DFT results

Formula	Space group	System	Method	Work function [eV]	experimental value
As2BrK2Zn2	No. 139	(001) face	r2SCAN	5.55	-
B2NbTa2	No. 127	(211) face	r2SCAN	3.99	-
Co5Pt	No. 65	(151) face	r2SCAN	4.77	-
I2SbSc2	No. 164	(0001) face	r2SCAN	3.79	-
MoReSi2	P21	(10-2) surface	r2SCAN	4.47	-
Na7Ca2Pd	P4/nmm	(110) surface	r2SCAN	2.72	-
HgTlZn10	No. 141	(110) face	r2SCAN	4.07	-
orthorhombic ZnSnN2	Pna21	(110) surface	r2SCAN	5.08	ZnSnN2 (Pna21): work function 4.04 eV (film, (001) face, UPS)
orthorhombic CMo2	-	(121) face	LDA	4.94	CMo2 (phase not stated): work function 4.74 eV
B4CaMn	No. 55	(110) face	r2SCAN	3.42	-
Cu2Nd14P6S7	No. 194	(10-10) face	r2SCAN	3.30	-
In2Te	P-3m1	(02-21) surface	r2SCAN+rVV10	3.83	-
GeNbRu2	No. 225	(331) face	PBEsol	4.50	-
GeMgPt	No. 62	(100) face	r2SCAN	3.59	-
BBeTi	No. 194	(10-12) face	r2SCAN	4.40	-
Ir3In3Ge4	Im-3m	(110) surface	r2SCAN	4.25	-
CoCu	No. 164	(01-12) face	r2SCAN	4.97	-
ClPZn	No. 194	(10-10) face	r2SCAN	4.97	-
BaPd5	P6/mmm	(21-32) surface	r2SCAN	3.85	-
Pd2B	Pnnm	(110) surface	r2SCAN	4.34	-
OSSc2	No. 194	(10-13) face	r2SCAN+rVV10	2.94	-
BBeMgN	No. 164	(10-10) face	r2SCAN	3.31	-
Ag4Ba3Ga4	No. 71	(103) face	r2SCAN	2.57	-
AlIrTa	No. 63	(130) face	r2SCAN	4.68	-